{"formula": "monoclinic Cl2 Hg1 O2 Pb2", "sg": "C2/m", "case": "two-dimensional (2D) nanosheet, 2-layer slab", "xc": "HSE06 hybrid DFT", "VBM depth below vacuum [eV]": 6.57}
{"formula": "monoclinic Cd1 Rb2 S4 Zn2(010) slab", "sg": "C2/m", "case": "3.9 Å thick layer", "xc": "HSE06 hybrid DFT", "surface formation energy [J m-2]": 0.28}
{"formula": "tetragonal Cu1 Ga1 Pt2(100) slab", "sg": "I4/mmm", "case": "9.9 Å thick layer", "xc": "MS-PBEl", "remark": "doubtful: it includes the strain energy of another functional's geometry", "surface formation energy [J m-2]": 1.82}
{"formula": "rhombohedral Cd1 O3 Sn1", "sg": "R3c", "xc": "mTASK", "direction-averaged hole mass m_h (harmonic mean) [mₑ]": 1.988}
{"formula": "hexagonal Au3 Zn1", "sg": "P-6m2", "xc": "r2SCAN meta-GGA", "volume per atom [Å3/atom]": 16.8, "measured": "Au3 Zn1 (Cmce): volume = 16.26 Å³/atom (diffraction)"}
{"formula": "orthorhombic Cr1 Ir1 O8 Sc2", "sg": "Cmmm", "xc": "HISS", "largest single-site spin moment (m_max) [μB]": 1.128}
{"formula": "CaCuIn", "sg": "P-62m", "xc": "TM", "remark": "doubtful: it includes the strain energy of another functional's geometry", "E_form [eV/atom]": -0.25}
{"formula": "CaAg2C2O6", "sg": "R-3", "xc": "HSE06 hybrid DFT", "calculated widest band gap in the vicinity of the Fermi level [eV]": 3.304, "calculated energy of the lowest unoccupied state relative to the highest occupied state [eV]": 3.304}